{"compound": "Sc3In3AlGaN8", "space_group": "P2/m", "method": "r2SCAN+D3(BJ)", "electron band mass [mₑ]": 0.28}
{"compound": "Ba2CuO2Br", "space_group": "No. 166", "method": "r2SCANh", "theoretical band gap [eV]": 3.5}
{"compound": "InAl3P3As", "space_group": "Pmm2", "system": "at 4.5 GPa", "method": "DFT-r2SCAN", "ε(0)": 10}
{"compound": "KCaYF6", "space_group": "No. 174", "method": "PET-MAD-S 1.6 (machine-learned potential)", "lowest optical phonon frequency at Γ (imaginary shown as negative) [cm^-1]": 66.88}
{"compound": "CrB-type ScSi", "method": "SevenNet-0 (machine-learned potential)", "atomic volume [A^3/atom]": 18}
{"compound": "InGa3Al2P6", "space_group": "No. 156", "method": "M05-2X", "theoretical minimum direct band gap [eV]": 4.207}
{"compound": "RhAlBr6", "space_group": "No. 5", "system": "on the lattice of RhAlCl6", "method": "SevenNet-0+D3(BJ) (machine-learned potential)", "remark": "without LO-TO splitting", "highest Γ-point phonon frequency [cm^-1]": 314}
{"compound": "Ti3Mo", "space_group": "No. 38", "method": "DFT-PBEsol", "atomic volume [A^3/atom]": 16}
{"compound": "Ti2ZnGe3", "space_group": "Amm2", "system": "-2% biaxial strain in the (100) plane", "method": "DFT-PBEsol", "atomic volume [A^3/atom]": 15}
{"compound": "H", "space_group": "No. 205", "method": "r2SCAN+D3(BJ)", "remark": "doubtful: two programs disagree under rVV10", "atomic volume [A^3/atom]": 12}
{"compound": "BaMg4Ga2Sn", "space_group": "No. 123", "method": "PET-OMAD-S (machine-learned potential)", "arithmetic mean of the Voigt and Reuss shear moduli [GPa]": 26.16, "VRH-averaged elastic modulus E [GPa]": 64.20, "elastic tensor component C11 [GPa]": 70.45, "elastic tensor component C12 [GPa]": 21.26, "elastic tensor component C13 [GPa]": 25.62, "elastic tensor component C33 [GPa]": 66.95}
{"compound": "CuGa3P2Te2", "space_group": "No. 115", "method": "DFT-r2SCAN", "atomic volume [A^3/atom]": 24}
{"compound": "Cu2NiO2", "space_group": "No. 164", "method": "CHGNet 0.3.0 (machine-learned potential)", "remark": "doubtful: it relaxed to a cell whose proportions differ from the given one's by over 8%; without LO-TO splitting", "highest Γ-point phonon frequency [cm^-1]": 462}
{"compound": "NaLiTe", "space_group": "No. 129", "method": "MACE-MPA-0 (machine-learned potential)", "remark": "without LO-TO splitting", "highest Γ-point phonon frequency [cm^-1]": 338}
{"compound": "Ba2AgAuO4", "space_group": "No. 12", "method": "DFT-HSE06", "electron band mass [mₑ]": 0.72}
{"compound": "Ga2AlB2N5", "space_group": "R3m", "method": "DFT-r2SCAN", "atomic volume [A^3/atom]": 9}
{"compound": "TiOsP", "space_group": "No. 189", "method": "TM", "DOS within ~0.2 eV of E_F [states/eV per atom]": 0.697}
{"compound": "LiGaSSe", "space_group": "No. 24", "method": "DFT-r2SCAN", "ε(0)": 8}
{"compound": "Ta3P5", "space_group": "No. 63", "system": "+3% biaxial strain in the (010) plane", "method": "HISS+SOC", "atomic volume [A^3/atom]": 19}
{"compound": "RhCuTe4", "space_group": "No. 10", "system": "-1.6% uniaxial strain along [100]", "method": "SevenNet-l3i5 (machine-learned potential)", "total energy per atom referenced to zero strain [meV/atom]": 0.806, "stress along the uniaxial loading direction (positive for tension) [GPa]": -0.633}
{"compound": "L21 FeCo2Ge", "system": "+2.4% uniaxial strain along [110]", "method": "MS-PBEl", "atomic volume [A^3/atom]": 12}
{"compound": "Co3Al", "space_group": "No. 225", "method": "optPBE-vdW", "DOS within ~0.2 eV of E_F [states/eV per atom]": 1.202, "average Fermi velocity [10⁵ m/s]": 2.143, "spin polarization ratio near the Fermi energy [%]": -63.76, "largest local spin magnetic moment μ_spin [Bohr magnetons]": 1.638}
{"compound": "LiSeO3F", "space_group": "C2/m", "method": "PBEsol0", "theoretical band gap [eV]": 6.6}
{"compound": "Zr2SbS", "space_group": "No. 160", "system": "on the lattice of Ti2SbS", "method": "HSE12s+SOC", "DOS within ~0.2 eV of E_F [states/eV per atom]": 0.412, "average Fermi velocity [10⁵ m/s]": 6.554}
{"compound": "Cs2MgCl4", "space_group": "No. 139", "method": "BLYP+D3(BJ)", "atomic volume [A^3/atom]": 31, "experimental value": "Cs2MgCl4 (Pnma): volume = 34.72 Å³/atom (diffraction)"}
{"compound": "PbB2HfSe6", "space_group": "No. 148", "method": "r2SCAN+rVV10", "electron band mass [mₑ]": 0.37}
{"compound": "HfRuIrAl", "space_group": "No. 216", "method": "PET-OMAD-S (machine-learned potential)", "atomic volume [A^3/atom]": 15}
{"compound": "Li2GeSSe2", "space_group": "No. 44", "method": "DFT-HSE06", "theoretical band gap [eV]": 1.2}
{"compound": "AgCu2SbTe4", "space_group": "No. 121", "method": "DFT (LDA)", "E_f [eV atom⁻¹]": 0.0}
{"compound": "MgTi2Pt2", "space_group": "No. 71", "method": "DFT-PBEsol", "magnetic moment per atom [μB/atom]": 0.2}
{"compound": "ScPtCd", "space_group": "No. 107", "method": "SCAN", "theoretical band gap [eV]": 0.0}
{"compound": "As2S2Se", "space_group": "R3m", "method": "rev-vdW-DF2", "remark": "doubtful: two programs disagree under rev-vdW-DF2", "electron band mass [mₑ]": 0.18}